Computed values

| crystal | space group | system | functional | average volume per atom [Å³ per atom] | experiment |
|---|---|---|---|---|---|
| tetragonal ordered Ba₀.₈Ca₀.₂Te | #139 | +0.8% equibiaxial strain in (110) | DFT (r2SCAN) | 42.6 | - |
| δ′-dititanium nitride | - | -2% equibiaxial strain in (100) | DFT (r2SCAN) | 12.2 | unstrained Ti2N (I41/amd): volume = 12.58 Å³/atom (diffraction) |
| tetragonal Ag₂CdSe₄ | #88 | external pressure of 8 GPa | DFT (LDA) | 19.5 | - |
| orthorhombic copper germanium sulphide | #44 | uniaxial [010] strain of -2.25% | DFT-PBEsol | 17.8 | - |
| Na4ZnP2 | R-3m | - | hybrid DFT (HSE06) | 25.2 | - |
| orthorhombic plumbous oxide | - | - | DFT (LDA) | 18.2 | volume = 19.22 Å³/atom (diffraction) |
| tetragonal Li₂ZnSiS₄ | #121 | - | PET-OMAD-S (machine-learned potential) | 18.8 | - |
| orthorhombic Pb₂HgSnS₄ | #25 | - | SevenNet-l3i5 (machine-learned potential) | 25.2 | - |
| AgCu5 | P4/mmm | at 5 GPa | rev-vdW-DF2 | 12.3 | - |
| cubic HfGe | #225 | - | DFT-PBEsol | 19.3 | - |
| Al2SbBi | P-4m2 | - | DFT (LDA) | 29.6 | - |
| Hg4SSe2Te | Pmm2 | - | DFT (r2SCAN) | 30.1 | - |